First-principles data

We ran r²SCAN+rVV10 on an atomically thin sheet of TaMo₃Se₈ and found that its density of states within about 0.2 eV of the Fermi energy is 0.357 states/eV per atom.
We ran PET-OMat-S (machine-learned potential) on copper chromium disulfide (No. 160) (+3% biaxial strain in (0001), no Poisson relaxation) (remark: without LO-TO splitting) and found that its highest Γ-point phonon frequency is 367 cm⁻¹.
We ran MACE-MPA-0 (machine-learned potential) on NaSbF6 (Fm-3m) and found that its volume is 20.1 A^3/atom. When NaSbF6 (Fm-3m) is measured, the volume is 17.13 Å³/atom (diffraction).
When Mg₃Zn₄O₇ (No. 160) (-1% equibiaxial strain in (11-20)) is calculated with rigid-ion Morse (force field), the volume is 11.7 A^3/atom.
When ordered W₀.₂Mo₀.₈ (No. 69) (+2% biaxial strain in (001), no Poisson relaxation) is calculated with MACE-MPA-0 (machine-learned potential), the E_strain is 25.92 meV/atom and the average in-plane stress (tensile positive) is 12.40 GPa.
When ordered Ga₀.₅Al₀.₅As (No. 156) is calculated with DFT-PBEsol (remark: without LO-TO splitting), the highest Γ-point phonon frequency is 367 cm⁻¹.
When an atomically thin sheet of thallium(I) bromide (under an in-plane biaxial strain of +1.6%) is calculated with PW91, the E_strain is 1.892 meV/atom and the mean in-plane 2D stress (positive = tensile) is 0.390 N/m.
When CoNi₃Ge₂Si₂ (No. 6) (+1% equibiaxial strain in (001)) is calculated with AM05, the density of states within about 0.2 eV of the Fermi energy is 0.296 states/eV per atom, the E_strain is 2.298 meV/atom and the average in-plane stress (tensile positive) is 2.886 GPa.
When NbNiSi (No. 216) (3 GPa) is calculated with PET-OMAD-S (machine-learned potential), the lowest optical-branch frequency at the BZ center (negative for an imaginary mode) is 264.8 cm⁻¹.
When zircon-type hafnium orthosilicate is calculated with DFT-PBE, the a-axis length is 6.646 angstrom, the cell length c is 6.014 angstrom, the mass per unit volume is 6.766 g/cm3, the average nearest-neighbor distance is 1.722 angstrom, the shortest Si nearest-neighbour distance is 1.638 angstrom and the longest Si bond length in the first coordination shell is 1.638 angstrom. Measurements on it find a = 6.581 Å (zircon type (hafnon), synthetic) and a density of 6.95 g/cm³ (zircon type (hafnon), synthetic).
When HfSeTe (P-6m2) (on the lattice of MoSeTe) is calculated with LDA+SOC, the density of states within about 0.2 eV of the Fermi energy is 0.686 states/eV per atom.
We ran DFT-PBE on NaCl (P63/mmc) (started as P-62m) and found that its E_f is -1.77 eV per atom. In experiments on NaCl (Fm-3m), the formation enthalpy is -411 kJ/mol (298 K, bomb calorimetry).